Computed values

HSE06 run on ScF3 [R-3c], on the lattice of InF3 finished: calculated band gap = 8.74 eV
PBE run on Al3C4Zr2 [P63/mmc, no. 194] finished: lattice constant a = 3.358 Å, lattice constant c = 22.29 Å, density = 4.752 g/cm³, mean distance to the nearest neighbour = 2.117 Å [experimental value: Al3C4Zr2 (P63/mmc): a = 3.34 Å (film, in-plane X-ray diffraction); Al3C4Zr2 (P63mc): density 4.73 g/cm³ (ceramic)]
PBEsol run on PbCaNb2O6 [P4/mmm] finished: density = 6.815 g/cm³, mean distance to the nearest neighbour = 2.158 Å, lattice constant a = 4.009 Å, lattice constant c = 8.022 Å, mean distance from the Pb site to its 12 nearest neighbours = 2.875 Å
r²SCAN+rVV10 run on Ba2SrTi3O9 [Pm], -2.4% biaxial strain in the (001) plane finished: calculated band gap = 2.30 eV